First-principles data

We ran DFT-r2SCAN on Ti3Nb [Pmmn, orthorhombic] and found that its longest Ti bond length in the first coordination shell is 3.048 Å.
When C14H24Si2 [C2/m, monoclinic] (pressurized to 1.5 GPa) is calculated with r²SCAN+rVV10, the mean atomic volume is 8.6 Å³ per atom. Experimentally, C14H24Si2 (C2/m) at ambient pressure has a volume of 10.27 Å³/atom (173 K, diffraction).
We ran DFT-PBEsol on WCo4Al5 [P4/mmm, tetragonal] and found that its theoretical band-gap energy is 0.00 eV.
We ran MACE-MPA-0 (machine-learned potential) on SrCu4Ge3 [P4/mmm, tetragonal] and found that its E_form is -0.18 eV/atom.
When Mn4N (tetramanganese nitride) [Pm-3m, cubic] (+3% (110) biaxial strain, out-of-plane dimension fixed) is calculated with DFT-HSE06, the DOS near EF (about ±0.2 eV) is 0.484 states/eV per atom, the spin polarization near the Fermi level is -53.91 % and the highest spin moment of any atom is 3.987 μB. Experimentally, unstrained Mn4N (antiperovskite, Pm-3m) has an ordered moment of 3.53 μB (powder, for Mn, 300 K, corner site Mn(I), neutron diffraction).
When Y2MnFe3Ge4 [C222, orthorhombic] is calculated with MACE-MPA-0 (machine-learned potential), the mean atomic volume is 16.3 Å³ per atom.
When Mg2Y3Sn [P-3m1, trigonal] (keeping the Mg2Y3Al lattice) is calculated with SevenNet-l3i5 (machine-learned potential), the bulk modulus B is 55 GPa.
When BaZrN2 [P4/nmm] (+3% uniaxial strain along [001]) is calculated with TASK, the CBM effective mass is 0.35 m_0.
We ran DFT-r2SCAN on C8H6N2O2Se4 [P-1, triclinic] (pressurized to 1.5 GPa) and found that its theoretical band-gap energy is 0.61 eV.
We ran rVV10 on W5AlN6 [P3m1, trigonal] (remark: doubtful: it includes the strain energy of another functional's geometry) and found that its E_form is -0.31 eV/atom.
When LuMnRuGe2 [I-4m2] is calculated with MACE-MPA-0 (machine-learned potential) (remark: without LO-TO splitting), the highest optical phonon frequency at Γ is 249 cm^-1.
We ran r²SCAN+D3(BJ) on Y3ScGa4O12 [Pm, monoclinic] and found that its mean atomic volume is 10.7 Å³ per atom.